Computed values

## ilmenite-type SnMgO3, -1% isotropic strain within the (0001) plane
GGA-PBEsol results
strain along the (0001) plane normal: 0.740 %

## NbHfCN (space group P-6m2)
GGA-PBE results
N(E) within ~0.2 eV of E_F: 0.383 states/eV per atom
mean Fermi speed: 6.045 10⁵ m/s

## Zn3Mg3S5Se (space group P3m1)
PET-OMat-S (machine-learned potential) results
elastic stiffness constant C44: 19.21 GPa

## ordered Sn0.5Si0.25Ge0.25O2 (space group Cmmm), at 4 gigapascals
GGA-PBEsol results
hole effective mass (harmonic mean over directions): 1.332 m_0

## Ge2Sb2Te5 (space group Cm)
GGA-PBE results
minimum distance from Ge to its nearest neighbors: 2.741 angstrom
longest Ge bond length in the first coordination shell: 3.386 angstrom

## TiBiO3 (space group Pm-3m), at 8 gigapascals
r²SCAN results
cell volume per atom: 11.8 Å³/atom

## ordered In0.5Ga0.5 (space group Pm-3m)
GGA-PBE results
heat of formation: 0.03 eV/atom

## CrTi3CN3 (space group Cm), uniaxial strain ε = -2% along [001]
GGA-PBEsol results
N(E) within ~0.2 eV of E_F: 0.269 states/eV per atom
spin polarisation in the vicinity of the Fermi level: -49.45 %
maximum site-projected spin moment: 1.511 μ_B
strain energy per atom: 5.473 meV per atom
uniaxial normal stress (compression negative): -9.668 GPa

## ScInAsCl (space group R3m)
optB88-vdW results
heat of formation: -1.04 eV/atom

## ordered InSb0.25P0.75 (space group P-43m), +4.5% isotropic strain within the (001) plane
GGA-PBEsol results
strain energy per atom: 24.57 meV per atom
average in-plane stress (tensile positive): 3.065 GPa

## ordered Hf0.5Ti0.5S2, free-standing 2D crystal
GGA-PBE results
a-axis lattice constant: 3.544 angstrom
unit cell dimension b: 6.132 angstrom
mean nearest-neighbour (NN) spacing: 2.470 angstrom
thickness between the outermost atoms: 2.906 angstrom
minimum distance from Hf to its nearest neighbors: 2.537 angstrom
longest Hf bond length in the first coordination shell: 2.539 angstrom

## rutile MgF2 (space group P42/mnm), -2.4% isotropic strain within the (001) plane
r2SCAN+D3(BJ) results
remark: without LO-TO splitting
highest-frequency Γ mode without LO–TO splitting: 559 1/cm
lab value: unstrained MgF2 (rutile, P42/mnm): highest zone-centre phonon 511.2 cm⁻¹ (single crystal, 300 K, Raman spectroscopy)

## tetragonal BaTiO3 (space group P4mm), at 8 GPa
GGA-PBEsol results
calculated smallest direct gap: 1.949 eV
lab value: BaTiO3 (tetragonal, P4mm) at ambient pressure: smallest direct gap 3.13 eV (single crystal, 298 K, from k^2 extrapolation, optical absorption edge)

## CuIr (space group R-3m)
PET-OMAD-S (machine-learned potential) results
remark: without LO-TO splitting
highest-frequency Γ mode without LO–TO splitting: 251 1/cm

## Gd2RuAgO6 (space group P21/c)
PBE+U results
maximum site-projected spin moment: 6.840 μ_B

## HfTiIr2Si4 (space group Pm), at 1.5 GPa
GGA-PBEsol results
N(E) within ~0.2 eV of E_F: 0.546 states/eV per atom

## Sn4CuAg3 (space group P-3m1)
GGA-PBE results
crystallographic density D_x: 7.873 g/cc
mean nearest-neighbour (NN) spacing: 2.767 angstrom
a-axis lattice constant: 4.364 angstrom
c lattice constant: 11.02 angstrom
mean distance d_avg of the 8 nearest atoms from the Ag site: 2.877 angstrom

## trigonal Se (space group P3221), +1.6% biaxial strain in the (10-10) plane, other dimensions held
HSE results
calculated band-gap energy: 0.99 eV
lab value: unstrained Se (grey (trigonal), P3121): band gap 1.8 eV

## ordered W0.75Mo0.25Ge0.75Si1.25 (space group P4mm), -1.2% isotropic strain within the (001) plane
GGA-PBE results
N(E) within ~0.4 eV of E_F: 0.176 states/eV per atom

## TiTaN2 (space group P4/mmm), +1.6% isotropic strain within the (001) plane
DFT-LDA results
lowest optical-branch frequency at the BZ center (negative for an imaginary mode): 151.4 1/cm

## SnS, free-standing 2D crystal, +3.2% uniaxial strain along the shortest lattice vector
GGA-PBE results
remark: doubtful: the k-points may have missed a band edge, or a crossing of bands
electron affinity (EA): 3.30 eV

## In6ScLa (space group P4/mmm), +3.6% isotropic strain within the (001) plane
GGA-PBEsol results
strain along the (001) plane normal: -2.761 %

## ordered SrBr0.5I1.5 (space group P3m1)
PBE+D3(BJ) results
bulk modulus: 13 GPa

## BaSr2Hf3O9 (space group P-3m1)
HSE results
calculated smallest direct gap: 5.480 eV